DFT results

MoO₃ (Ama2, no. 40); r2SCAN+rVV10; net spin moment 0.00 μB/atom
ZrIrBe₄ (F4̄3m, no. 216); r2SCAN; ΔE_f -0.49 eV atom⁻¹
NaBeAs (P6₃/mmc, no. 194); r2SCAN+rVV10; shear modulus G 39 GPa; Young's modulus 92 GPa
LaTaO₄ (P2/c, no. 13); PBE; cell volume per atom 14.1 Å3/atom [experiment: LaTaO4 (Cmc21): volume 13.61 Å³/atom (diffraction)]